According to r2SCAN meta-GGA, L12 Pt3Y in Pm-3m, #221 has a VRH Poisson's ratio of 0.315, a polycrystalline longitudinal sound velocity of 4.220 km s⁻¹, a transverse wave speed cT in a polycrystalline solid of 2.193 km s⁻¹ and an elastic-constant Debye temperature TD of 283.1 K.
Experimentally, MgO (Fm-3m) has a Poisson's ratio of 0.18 (rock salt, 293 K), a longitudinal speed of sound of 9.661 km/s, a transverse speed of sound of 6.014 km/s (rock salt, 300 K, Hill average of single-crystal constants, ultrasonic pulse) and a Debye temperature of 946 K (limit as T approaches 0 K). According to revPBE, rock-salt magnesium oxide has a VRH Poisson's ratio of 0.188, a polycrystalline longitudinal sound velocity of 9.194 km s⁻¹, a transverse wave speed cT in a polycrystalline solid of 5.697 km s⁻¹ and an elastic-constant Debye temperature TD of 872.1 K.
According to DFT (PBEsol), the Li-Au compound LiAu5 in F-43m, #216 has a VRH Poisson's ratio of 0.374, a polycrystalline longitudinal sound velocity of 3.333 km s⁻¹, a transverse wave speed cT in a polycrystalline solid of 1.494 km s⁻¹ and an elastic-constant Debye temperature TD of 190.0 K.
In experiments on Cu3Au (Pm-3m) at ambient pressure, the Debye temperature is 285 K (calorimetric, ordered). According to DFT (PBEsol), L12 Cu3Au (at a pressure of 4 GPa) has a VRH Poisson's ratio of 0.356, a polycrystalline longitudinal sound velocity of 4.644 km s⁻¹, a transverse wave speed cT in a polycrystalline solid of 2.198 km s⁻¹ and an elastic-constant Debye temperature TD of 317.4 K.
In experiments on unstrained AlN (P63mc), the Poisson's ratio is 0.26, the longitudinal speed of sound is 10.7 km/s (ceramic, density 3.23 g/cm3) and the transverse speed of sound is 6.4 km/s (from the single-crystal elastic constants). In experiments on unstrained AlN (hexagonal, P63mc), the Debye temperature is 950 K (from elastic constants, from polycrystalline elastic constants). According to DFT (PBEsol), wurtzite AlN in P63mc (-0.5% biaxial strain in the (10-10) plane) has a VRH Poisson's ratio of 0.259, a polycrystalline longitudinal sound velocity of 10.58 km s⁻¹, a transverse wave speed cT in a polycrystalline solid of 6.036 km s⁻¹ and an elastic-constant Debye temperature TD of 914.7 K.
When Sn (Fd-3m) is measured, the Debye temperature is 210 K (gray). When Sn (I41/amd) is measured, the longitudinal speed of sound is 3.32 km/s (298 K) and the transverse speed of sound is 1.67 km/s (293 K, isotropic solid). When Sn (body-centred tetragonal, I41/amd) is measured, the Vickers hardness is 5.2 kgf/mm². When Sn (tetragonal, I41/amd) is measured, the Poisson's ratio is 0.33 (298 K). At the DFT (PBEsol) level, diamond cubic tin shows a VRH Poisson's ratio of 0.279, a Vickers hardness HV from an empirical formula of 3.226 GPa, a polycrystalline longitudinal sound velocity of 3.518 km s⁻¹, a transverse wave speed cT in a polycrystalline solid of 1.947 km s⁻¹ and an elastic-constant Debye temperature TD of 197.5 K.
When ZrC (Fm-3m) is measured, the Poisson's ratio is 0.2 (face-centred cubic), the longitudinal speed of sound is 8.24 km/s (298 K) and the Debye temperature is 617 K (NaCl type, 298 K, diffraction, X-ray Debye-Waller factors). According to DFT (PBEsol), rock-salt zirconium carbide in Fm-3m, #225 has a VRH Poisson's ratio of 0.210, a polycrystalline longitudinal sound velocity of 8.300 km s⁻¹, a transverse wave speed cT in a polycrystalline solid of 5.027 km s⁻¹ and an elastic-constant Debye temperature TD of 708.2 K.